Simulation summary

* Fe3Co3Si2 (Pn-3m), dilute Cu solute: DFT-r2SCAN heat of solution of Cu 0.71 eV, heat of solution of Cu at saturation 0.71 eV, change of volume by one atom of Cu 2.9 Å³, excess of the heat at saturation over that from the element 0.00 eV
* W13Mo3S31 (R3m): r2SCAN+rVV10 net moment 0.0 μB per atom
* SnP (P-3m1): r2SCAN+rVV10 volume 25 Å³ per atom
* Ru3Zn (C2/m): DFT-r2SCAN energy of formation 0.0 eV per atom
* Nb4Al4Si4C11 (R-3m): DFT-r2SCAN volume 11 Å³ per atom
* γ-Ca2SiO4 (Pnma): DFT-HSE06 net moment 0.0 μB per atom
* Bi2O3 (I-43d): DFT-r2SCAN volume 22 Å³ per atom [experiment: Bi2O3 (P-421c): volume = 16.91 Å³/atom (diffraction)]
* Ge5Te2S8 (I-4), (110) surface: DFT-r2SCAN surface energy 0.3 J/m²
* MgHfN2 (I4_1/amd), hydrogen in an interstitial position (H_i): a hydrogen-like model (on r2SCAN's band mass) (remark: a hydrogen-like estimate) defect's donor level, below the conduction-band bottom 0.00 eV, defect's deepest level, from the nearer band edge 0.00 eV
* SrCaLaCu2ZnSi3 (Ama2), (110)-oriented surface: DFT-r2SCAN work function 3.5 eV
* Pr2TiN3 (C2/c): DFT-r2SCAN bulk modulus 135 GPa
* BiCuO2 (P2_1/m): r2SCAN+U volume 16 Å³ per atom